{"compound": "orthorhombic Mo2Nb", "space_group": "Cmcm", "system": "at 4 GPa", "method": "HSE", "calculated bandgap energy [eV]": 0.00}
{"compound": "orthorhombic Pb2Y", "space_group": "Cmcm", "system": "-0.75% biaxial strain in the (100) plane", "method": "HSEsol+SOC", "calculated bandgap energy [eV]": 0.00}
{"compound": "cubic Co7Mn", "space_group": "Fm-3m", "method": "LDA", "calculated bandgap energy [eV]": 0.00}
{"compound": "trigonal F6HfLiRb", "space_group": "P312", "method": "HSE", "calculated bandgap energy [eV]": 9.48}
{"compound": "monoclinic K4NiSe4Zn", "space_group": "C2/m", "method": "HSE", "calculated bandgap energy [eV]": 1.29}
{"compound": "Zn2InGa", "space_group": "P4/mmm", "method": "LDA", "calculated bandgap energy [eV]": 0.00}
{"compound": "triclinic Cd2MgS2Se", "space_group": "P1", "method": "r²SCAN", "calculated bandgap energy [eV]": 0.80}
{"compound": "Zn2CuAl", "space_group": "Cmmm", "method": "LDA", "calculated bandgap energy [eV]": 0.00}
{"compound": "TiAl3-type Pt3V", "system": "+1.5% uniaxial strain along [110], other dimensions held", "method": "HSE", "calculated bandgap energy [eV]": 0.00}
{"compound": "trigonal thallium aluminum molybdate (TlAlMo2O8)", "space_group": "P-3m1", "method": "HSE", "calculated bandgap energy [eV]": 5.25}
{"compound": "tetragonal Ag2BiGaSe4", "space_group": "I-4", "method": "r2SCAN+D3(BJ)", "calculated bandgap energy [eV]": 1.33}
{"compound": "L12 Rh3Ta", "space_group": "Pm-3m", "system": "+4.5% shear strain between [110] and [001]", "method": "HSE", "calculated bandgap energy [eV]": 0.00}
{"compound": "hexagonal GaGeNi2", "space_group": "P63/mmc", "method": "HSE", "calculated bandgap energy [eV]": 0.00}
{"compound": "tetragonal NbNi4", "space_group": "I4/m", "system": "on the lattice of NbPt4", "method": "HSE", "calculated bandgap energy [eV]": 0.00}
{"compound": "trigonal strontium metaniobate (SrNb2O6)", "space_group": "P-31m", "observed": "SrNb2O6 (P21/c): band gap 4.18 eV (powder, UV-vis diffuse reflectance absorption edge)", "method": "HSE", "calculated bandgap energy [eV]": 5.30}
{"compound": "monoclinic Mg3SeTe3Zn", "space_group": "Cm", "method": "HSE", "calculated bandgap energy [eV]": 2.50}
{"compound": "trigonal AgAuPdSn2", "space_group": "P3m1", "system": "on the lattice of PdAuCuSn2", "method": "HSE", "calculated bandgap energy [eV]": 0.00}
{"compound": "CaCoAuGe2", "space_group": "F222", "method": "HSE", "calculated bandgap energy [eV]": 0.00}
{"compound": "rhombohedral Bi2HfO6Pb", "space_group": "R3", "method": "AM05", "calculated bandgap energy [eV]": 2.42}
{"compound": "monoclinic AsPPdRb2", "space_group": "P21/m", "system": "+1.2% biaxial strain in the (001) plane", "method": "HSE", "calculated bandgap energy [eV]": 1.71}
{"compound": "orthorhombic AgLiTe", "space_group": "Pnma", "system": "on the lattice of NaLiTe", "method": "HISS", "calculated bandgap energy [eV]": 1.91}
{"compound": "orthorhombic As3Ga3InSb", "space_group": "Amm2", "method": "TPSSh", "calculated bandgap energy [eV]": 0.51}
{"compound": "F", "space_group": "R-3m", "system": "at 4 GPa", "method": "HSE06+D3", "remark": "doubtful: two programs disagree under rVV10", "calculated bandgap energy [eV]": 5.54}
{"compound": "tetragonal CuGeInS4", "space_group": "I-4", "system": "+2% biaxial strain in the (100) plane", "method": "GGA-PBEsol", "calculated bandgap energy [eV]": 1.03}